According to r2SCAN meta-GGA, SrB6 in Pm-3m, no. 221 has a formation energy of -0.53 eV/atom. When it is measured, the formation enthalpy is -50.4 kcal/mol (298 K).
According to DFT (PBEsol), fergusonite NbYO4 has an a-axis lattice constant of 6.994 Å, a b of 10.90 Å, a lattice parameter c of 5.055 Å, a crystallographic density Dx of 5.637 g cm⁻³, an average nearest-neighbor distance of 1.952 Å and a conventional unit cell angle β of 131.3 degrees. As measured, it has a = 7.645, b = 10.999, c = 5.317 Å (structure refinement by Weitzel & Schröcke, on the paper's own axes) and a density of 5.57 g/cm³ (β-fergusonite, calculated from cell).
According to vdW-DF-cx, BN in P-6m2, no. 187 has a cell volume per atom of 8.7 Å3/atom. In experiments on BN (F-43m), the volume is 5.91 Å³/atom (diffraction).
According to SevenNet-l3i5 (machine-learned potential), a 2D sheet of TaNbO4 in Cm, no. 8 (1-layer slab) (remark: doubtful: it includes the strain energy of another functional's geometry) has a formation energy of -2.26 eV/atom.
According to WC, a (110) slab of AlNi (~12 Å thick, outermost Al replaced by Cu) has an electronic DOS in a window of about ±0.2 eV centered on the Fermi energy of 0.546 states/eV per atom.
At the r2SCAN+rVV10 level, a 2D sheet of W2S3Te in Pmc21, no. 26 (1-layer slab) shows a cleaving energy of 0.37 J/m2.
According to DFT (PBEsol), the point defect V_In^{0} in B1 InN (32-site supercell) has an avg. 1NN radial relaxation around the defect (+ outward, − inward) of 0.156 Å and a maximum host-atom displacement Δr_max of 0.156 Å.
At the PW91 level, the point defect Cl_Se in antifluorite Li2Se (substitution level 1/16) (remark: doubtful) shows a total spin moment ms of the cell of 0.003 μ_B and a highest spin magnetic moment among all atomic sites of 0.000 μ_B.
At the DFT (PBEsol) level, a (11-20) slab of NiAs (~7 Å thick, outermost Ni replaced by Mn) shows a magnetization M of 0.56 Bohr magnetons per atom.
At the r2SCAN+rVV10+SOC level, the point defect Pb_Ba in In2SrBaO5 in Cc, no. 9 (substitution level 1/4) (remark: doubtful: it includes the strain energy of another functional's geometry) shows an energy of substitution of 4.51 eV.
At the MACE-MPA-0 (machine-learned potential) level, CaSi4 in Fmmm, no. 69 (remark: doubtful) shows a θD from the mean sound velocity of 343.6 K.
At the SevenNet-0 (machine-learned potential) level, the (1 1 0) face of tetragonal SrSi2 (6.3 Å thick) shows a surface energy of 0.49 J/m2.
At the DFT-LDA level, Bi substituting for Te in MoSeTe in P-6m2 (1 in 8) (remark: doubtful: the moment doesn't fit the electron count, so bands are partly filled on this k-mesh) shows a total spin moment ms of the cell of 0.742 μ_B and a highest spin magnetic moment among all atomic sites of 0.125 μ_B.
According to rev-vdW-DF2, the (1 0 0) face of Cu2Pt in I4/mmm, no. 139 (6.9 Å thick) has an electronic DOS in a window of about ±0.2 eV centered on the Fermi energy of 0.507 states/eV per atom.
At the DFT (PBE) level, the (1 0 0) face of NiPtGeSi in Pmn21, no. 31 (5.4 Å thick) shows an average nearest-neighbor distance of 2.347 Å, a slab thickness d between the centres of the outermost atoms of 3.553 Å and a minimum nearest-neighbour distance of 2.294 Å.
According to DFT (PBEsol), a 2D sheet of H2MnO2 has a conduction band minimum below the vacuum level of 1.65 eV.